Calculated properties

compound; space group; expt.; functional; V/N [Å3/atom]
Y6Mg23; Fm-3m, #225; -; r2SCAN meta-GGA; 25
orthorhombic Sc2Mo3O12; -; -; r2SCAN meta-GGA; 18
LiIrIn2; Fm-3m, #225; volume = 16.88 Å³/atom (diffraction); r2SCAN meta-GGA; 17
Cu2GaS3; Cc; -; r2SCAN meta-GGA; 18
BiZn3O3F5; P2/m; -; r2SCAN+rVV10; 12
Bi4Cu4O4S5; P4/mmm; -; r2SCAN+rVV10; 17
ZnHf4S8; F-43m, #216; -; r2SCAN meta-GGA; 21
TlYTeSe; R3m, #160; -; r2SCAN+rVV10; 31
NdAgCl4; C2/c, #15; -; r2SCAN+rVV10; 25
CoNi12Ga2Sb; I4/mmm, #139; -; r2SCAN meta-GGA; 11
LaPtSi; I4_1md, #109; -; r2SCAN meta-GGA; 22
Hf8TlIn2PbB6N2; P3m1, #156; -; r2SCAN meta-GGA; 15
Nb6GeTe; Pm-3, #200; -; r2SCAN meta-GGA; 18
Ta2Co2GeSi; P-4m2, #115; -; r2SCAN meta-GGA; 15
Cu3Re2O9; P2_1/m, #11; -; r2SCAN meta-GGA; 14
Nd8BiO4(AsO4)7; P1, #1; -; r2SCAN meta-GGA; 14